DFT results

1. HfZr2GeO8 (#115): GGA-PBE volume 11 Å³/atom
2. CuGaCl4 (#10): DFT-LDA mean electron mass 0.65 m_e
3. WNb2Mo3Co7 (#160): GGA-PBE (remark: doubtful: it includes the strain energy of another functional's geometry) energy of formation -0.1 eV/atom
4. aluminum (Al) (#191): RPBE density of states at the Fermi level 0.443 states/eV per atom
5. Al3B5As8 (P3m1): r2SCAN+D3(BJ) volume 17 Å³/atom
6. MgCdZnO3 (#156), under biaxial strain of +1% in the (0001) plane: MACE-MPA-0 (machine-learned potential) volume 14 Å³/atom
7. YSc6N7 (R-3m), -1.5% biaxial strain in the (0001) plane: PET-OMat-S (machine-learned potential) volume 12 Å³/atom
8. B1 lead sulfide, under biaxial strain of +0.75% in the (001) plane: optB86b-vdW volume 27 Å³/atom; vs expt.: unstrained PbS (Fm-3m): volume = 25.98 Å³/atom (200 K, diffraction)
9. PtCu2NiSi4 (#6): PET-OMat-S (machine-learned potential) energy of formation -0.2 eV/atom
10. PbMnI4 (#166), in the PbCdI4 lattice: PBE+D3(BJ) shear modulus (Hill average) 6.64 GPa, Young's modulus (Hill average) 16.78 GPa, elastic constant C11 27.34 GPa, elastic constant C12 10.77 GPa, elastic constant C13 5.17 GPa, elastic constant C33 15.55 GPa
11. HfZrTi2O8 (#6), ε_[010] = -1.5%, uniaxial: MACE-MPA-0 (machine-learned potential) volume 11 Å³/atom
12. nickel monosilicide (NiSi) (#59): GGA-PBEsol volume 11 Å³/atom; vs expt.: NiSi (Pnma): volume = 12.10 Å³/atom (diffraction)